{"formula": "ScNi6Zn", "sg": "P-6m2", "xc": "PBEsol", "ρ [g/cm3]": 8.276, "average nearest-neighbor distance ⟨d_NN⟩ [Å]": 2.477, "a [Å]": 5.116, "unit-cell parameter c [Å]": 4.095, "average distance from the Sc site to its 12 nearest neighbors [Å]": 2.566}
{"formula": "hexagonal CdCaOS", "sg": "#186", "xc": "HSE06", "calculated minimum direct band gap [eV]": 2.836}
{"formula": "orthorhombic Pb₃ZrTi₂O₉ (lead zirconium titanium oxide)", "sg": "#65", "case": "at 6 GPa", "xc": "vdW-DF3-opt1", "mean atomic volume [Å³/atom]": 12.5}
{"formula": "triclinic C₁₄H₄Cl₆N₄", "sg": "#2", "xc": "PET-MAD-S 1.6+D3(BJ) (machine-learned potential)", "lowest Γ-point phonon frequency excluding acoustic modes (imaginary reported as negative) [cm⁻¹]": 44.54}
{"formula": "hexagonal SrAgPb intermetallic", "sg": "#189", "xc": "LDA", "remark": "doubtful: it includes the strain energy of another functional's geometry", "E_form [eV per atom]": -0.39}
{"formula": "orthorhombic NbAu₃S₂Se₂", "sg": "#35", "xc": "PBEsol", "electron effective mass m* [m0]": 0.21}
{"formula": "cubic TiAgF₆ (titanium silver fluoride)", "sg": "#225", "xc": "rSCAN", "remark": "doubtful: it includes the strain energy of another functional's geometry", "E_form [eV per atom]": -2.73}
{"formula": "cubic BaPtGe (barium platinum germanide)", "sg": "#198", "xc": "TPSS", "density of states within about 0.4 eV of the Fermi energy [states/eV per atom]": 0.295}
{"formula": "cubic xenon", "sg": "#229", "case": "+3.6% shear deformation between [001] and [110]", "xc": "r²SCAN", "electron effective mass m* [m0]": 0.46}
{"formula": "PdCu6Ge", "sg": "P-6m2", "xc": "SevenNet-l3i5 (machine-learned potential)", "lowest Γ-point phonon frequency excluding acoustic modes (imaginary reported as negative) [cm⁻¹]": 80.74}
{"formula": "tetragonal Mg₂FeIr₄Ge₃ (magnesium iron iridium germanide)", "sg": "#115", "xc": "v2-sregTM", "net magnetization [μB/atom]": 0.32}
{"formula": "Pt2Mo-type Ni₂V", "sg": "#71", "case": "+1.2% equibiaxial strain in (001)", "xc": "HISS", "density of states within about 0.2 eV of the Fermi energy [states/eV per atom]": 0.558, "avg. Fermi velocity v_F [10⁵ m/s]": 5.411, "total energy per atom referenced to zero strain [meV/atom]": 4.196, "mean biaxial stress (tension positive) [GPa]": 5.045}
{"formula": "hexagonal VRu₃ intermetallic", "sg": "#194", "xc": "SevenNet-l3i5 (machine-learned potential)", "mean atomic volume [Å³/atom]": 13.8}
{"formula": "tetragonal barium iron tantalate", "sg": "#123", "case": "+0.8% equibiaxial strain in (001)", "xc": "r²SCAN", "remark": "not the ground state", "net magnetization [μB/atom]": 0.48}
{"formula": "ScAl3B2N6", "sg": "P3m1", "case": "at 10 GPa", "xc": "SCAN", "mean atomic volume [Å³/atom]": 9.1}
{"formula": "half-Heusler NiErSb", "sg": "#216", "case": "+2% (110) biaxial strain, out-of-plane dimension fixed", "xc": "HSE12s", "calculated E_g [eV]": 0.00}
{"formula": "tetragonal CaMn₂P₂ (calcium manganese phosphide)", "sg": "#139", "case": "-0.5% equibiaxial strain in (001)", "xc": "MACE-MPA-0 (machine-learned potential)", "total energy per atom referenced to zero strain [meV/atom]": 0.522, "mean biaxial stress (tension positive) [GPa]": -1.133}
{"formula": "Mg4Sn4TeSSe6", "sg": "Cm", "case": "on the lattice of Mg4Zn4TeSSe6", "xc": "HSE06", "calculated E_g [eV]": 0.60}
{"formula": "orthorhombic ordered Hf₀.₂₅Ti₀.₇₅C", "sg": "#47", "xc": "LDA", "remark": "doubtful: it includes the strain energy of another functional's geometry", "E_form [eV per atom]": -0.06}
{"formula": "hexagonal FeCoZn intermetallic", "sg": "#194", "xc": "TM", "calculated E_g [eV]": 0.00}
{"formula": "trigonal LiSmPd₂P₂ (lithium samarium palladium phosphide)", "sg": "#164", "case": "+2.4% axial strain in the [1-100] direction", "xc": "CHGNet 0.3.0 (machine-learned potential)", "mean atomic volume [Å³/atom]": 16.8}
{"formula": "tetragonal Fe₂Ni₁₂GaGe (iron nickel gallium germanide)", "sg": "#139", "xc": "PET-OMat-S (machine-learned potential)", "E_form [eV per atom]": -0.18}
{"formula": "tetragonal Ba₂CoAuN (barium cobalt gold nitride)", "sg": "#123", "xc": "r²SCAN", "mean atomic volume [Å³/atom]": 23.4}
{"formula": "orthorhombic C₅H₅BrClN", "sg": "#29", "xc": "LDA", "calculated minimum direct band gap [eV]": 2.733}
{"formula": "hexagonal ferrous oxide", "sg": "#194", "case": "magnetic ordering: 120° spiral", "xc": "PBEsol", "density of states within about 0.4 eV of the Fermi energy [states/eV per atom]": 1.081, "largest single-site spin moment (m_max) [μB]": 3.364, "experiment": "FeO (Fm-3m): ordered moment 4.03 μB (for Fe, for the composition Fe₀.₉₉O, at 8 K, by neutron diffraction, on a powder)"}
{"formula": "hexagonal PtAl₃ intermetallic", "sg": "#194", "xc": "LDA", "mean atomic volume [Å³/atom]": 15.5}
{"formula": "tetragonal CrHfF₆ (chromium hafnium fluoride)", "sg": "#139", "case": "AFM stacking of FM (101) layers", "xc": "PBEsol", "mean atomic volume [Å³/atom]": 17.0}
{"formula": "monoclinic Ge₂TeSe₆", "sg": "#12", "case": "+1.6% equibiaxial strain in (010)", "xc": "r2SCAN+rVV10", "mean atomic volume [Å³/atom]": 25.3}
{"formula": "monoclinic silicon dioxide", "sg": "#9", "xc": "HSE06+BSE", "binding energy of the first direct exciton [eV]": 1.371, "589 nm refractive index with excitonic contributions included": 1.534, "experiment": "refractive index 1.47 (tridymite, at 589 nm, average over directions); SiO2 (α-quartz, P3121): exciton binding energy 0.6 eV (single crystal, approximate, absorption edge minus first exciton peak)"}
{"formula": "Sc2AsPO6", "sg": "R3m", "xc": "HSE06", "E_form [eV per atom]": -2.61}
{"formula": "orthorhombic VWB₄ (vanadium tungsten boride)", "sg": "#47", "case": "+2% axial strain in the [100] direction", "xc": "PET-MAD-S 1.6 (machine-learned potential)", "mean atomic volume [Å³/atom]": 8.3}
{"formula": "monoclinic Ta₅Al intermetallic", "sg": "#12", "case": "at 9 GPa", "xc": "HSE06", "density of states within about 0.2 eV of the Fermi energy [states/eV per atom]": 0.540}